Q: What does PBE+U give for olivine-type CaCoGeO₄?
A: The formation energy from the elements is -2.4 eV per atom.

Measurements on unstrained MnTe (NiAs type, P63/mmc) find an ordered moment of 5 μB (for Mn).
Q: What does r2SCAN give for manganese telluride in Fm-3m ((111) biaxial strain, ε = +0.5%) (remark: not the ground state)?
A: The electronic density of states at the Fermi level N(EF) is 0.366 states/eV per atom, the mean magnitude of the group velocity on the Fermi surface is 6.430 10⁵ m/s, the spin polarisation of the electronic states near the Fermi level is 14.86 % and the maximum atom-resolved spin moment is 4.389 Bohr magnetons.

Measurements on BiInS3 (Pnma) find a band gap of 1.3 eV (film, 500 nm, optical absorption).
Q: What does PBE0@PBE give for the bismuth indium sulfide BiInS₃ in P2₁/m?
A: The calculated direct gap Eg,dir is 2.883 eV.

Task: estimate the rev-vdW-DF2 result for Sn₃Ge₂C₉ in R3m (P = 1 GPa).
Answer: volume strain εV -0.899 %

Experimentally, CsI (Pm-3m) has a volume of 47.62 Å³/atom (diffraction).
Task: estimate the PET-OMAD-S (machine-learned potential) result for cubic cesium iodide.
Answer: average volume per atom 46 Å^3/atom

Task: estimate the PBEsol result for Co2NiPtGe2Si2 in P4mm.
Answer: volumetric mass density 9.408 g/cm³ and mean nearest-neighbour distance 2.366 Å

In the lab, AlBO3 (R-3c) shows a volume of 7.91 Å³/atom (diffraction).
Q: What does r2SCAN give for calcite-type aluminum orthoborate?
A: The average volume per atom is 8 Å^3/atom.

Experiment gives PtFe (P4/mmm) an ordered moment of 2.8 μB (for Fe, by neutron diffraction, on a bulk sample).
Q: What does WC give for PtFe in Pm-3m (remark: not the ground state)?
A: The maximum atom-resolved spin moment is 2.929 Bohr magnetons.

Q: What does PBEsol give for FePt₂Pd intermetallic in P4/mmm (in the unit cell of FePt₂Ni)?
A: The mean nearest-neighbour distance is 2.631 Å and the avg. NN distance at the Pd site (12 neighbors) is 2.652 Å.

Task: estimate the PET-MAD-S 1.6+D3(BJ) (machine-learned potential) result for the indium gallium selenide InGaSe₂ in R3m (remark: without LO-TO splitting).
Answer: top zone-centre optical mode 269 cm-1

Q: What does PBEsol give for sarcopside-type Ni₃P₂O₈ (P = 6 GPa)?
A: The longest P–neighbour distance in the first coordination sphere is 1.603 Å and the volume strain εV is -4.774 %.

As measured, unstrained NaFeO2 (β, Pna21) has an ordered moment of 4.2 μB (for Fe, 290 K).
Q: What does r2SCAN give for NaFeO2 in C2/m (+1% biaxial strain in the (001) plane)?
A: The maximum atom-resolved spin moment is 4.058 Bohr magnetons.

Task: estimate the PBEsol result for a 2D sheet of Re₂SSe₃ (in the unit cell of W₂SSe₃).
Answer: mean nearest-neighbour distance 2.444 Å, separation of the outermost nuclei along the surface normal 3.538 Å and avg. NN distance at the Re site (6 neighbors) 2.504 Å

Task: estimate the r2SCAN result for a 2D sheet of Mo₂S₃Se (remark: doubtful).
Answer: CBM depth below vacuum 5.5 eV

Task: estimate the HSE06 result for Y₄Sb₂S₃ in P-43m.
Answer: calculated energy band gap 0.5 eV

Experimentally, SnO2 (rutile, P42/mnm) has a band gap of 3.7 eV.
Task: estimate the B3LYP result for SnO2 in P6222.
Answer: calculated energy band gap 3.9 eV

Task: estimate the revPBE result for HZO in P2₁.
Answer: calculated energy band gap 3.8 eV

Q: What does PBEsol give for α-tungsten trioxide in P4/nmm ((001) biaxial strain, ε = -1%)?
A: The relative change in the (001) interplanar spacing is 0.908 %.

Experiment gives Fe3Si (Fm-3m) a saturation moment per atom of 1.27 μB (D0_3, 6.5 K, bulk, prepared at 800 C).
Task: estimate the LDA result for gupeiite (triiron silicide).
Answer: magnetization M 1.3 μB per atom

Q: What does PBE+D3(BJ) give for the magnesium tin zinc oxide MgSn₂ZnO₄ in P4/nmm?
A: The CBM effective mass is 0.42 m_e.

Q: What does PBEsol give for nitratine (sodium nitrate) (P = 8 GPa) (remark: doubtful)?
A: The mh* (harmonic average over directions) is 6.611 m_e.

Q: What does PET-MAD-S 1.6 (machine-learned potential) give for In2GaP3 in I-4m2 (-2% biaxial strain in the (110) plane)?
A: The lowest zone-center optical phonon frequency (negative if imaginary) is 65.55 cm-1.

Q: What does PBEsol give for CoNiGeSi in Pmc2₁ (uniaxial ε_[100] = +3%, ε⊥ = 0)?
A: The electronic density of states near the Fermi level (within about 0.2 eV) is 0.356 states/eV per atom, the elastic strain energy is 7.301 meV per atom and the σ (uniaxial, tension positive) is 5.831 GPa.

Q: What does PET-OMat-S (machine-learned potential) give for Ru2PdNiSi8 in P2/m?
A: The bulk modulus B0 is 150 GPa.